Formula; Symmetry; Theory; Average volume per atom [Å^3/atom]; measured
Cs2ZnZrSe4; Fddd; r²SCAN; 51.6; -
CuScTi11O24; No. 2; r2SCAN+U; 11.5; -
TaMoO4; No. 109; HSE; 11.8; -
NaAlTe2; No. 43; r2SCAN+rVV10; 31.5; -
Rb2PaTaO6; No. 194; r²SCAN; 15.9; -
KSr4SiS4; No. 50; r²SCAN; 28.2; -
CuGa15As15At; No. 8; r2SCANh; 23.1; -
Ni2Pt3; R-3m; r²SCAN; 13.8; -
(AsH3)(H2S)3(As4S4)4; No. 1; r2SCAN+rVV10; 22.2; -
CsYZnTe3; No. 63; r2SCAN+rVV10; 35.6; volume = 35.46 Å³/atom (153 K, diffraction)
scandium monoxide (ScO); No. 225; r²SCAN; 11.0; -
Cs2Ba3Mo3Re2O20; No. 88; r²SCAN; 18.3; -
La4Ni3Os; No. 25; r²SCAN; 23.1; -
BaLaAu2Zn; No. 59; r²SCAN; 27.1; -
CsCuHfSe3; No. 63; HSE; 27.0; -
Cu3Tl2S2; No. 199; r2SCAN+rVV10; 20.3; -
NiGa16TiSn6O40; No. 1; r2SCANh; 11.6; -
Hf2TiTe2; No. 139; r2SCAN+D4; 24.5; -
Mg27Te16Se7S4; No. 216; r2SCAN+rVV10; 29.6; -
TlTa12S8; No. 5; r²SCAN; 20.8; -
Ta3W8N18; Amm2; GGA-PBEsol; 10.6; -
MgGeTeO6; No. 163; r2SCAN+rVV10; 10.7; -
La2Pt4In3; Cmce; r²SCAN; 21.6; -
NaWO3F; No. 36; r²SCAN; 13.3; -
TlRhO2(OH)2; No. 7; r2SCAN+rVV10; 10.7; -
MoZn4In8Sn3Sb15O; No. 6; r2SCAN+rVV10; 31.1; -
4H-BaMnO3; P63/mmc; r²SCAN; 12.7; BaMnO3 (R-3m): volume = 12.93 Å³/atom (diffraction)
Cu3WO6; No. 205; r²SCAN; 11.7; volume = 11.75 Å³/atom (diffraction)
ordered CsI0.25Cl0.75; No. 123; r2SCAN+rVV10; 37.4; -
Ti4Tc4Si7; No. 139; r²SCAN; 14.6; -
Ni4Zn3Sn; No. 12; r²SCAN; 12.6; -
B8 barium oxide; -; r2SCAN+rVV10; 20.8; -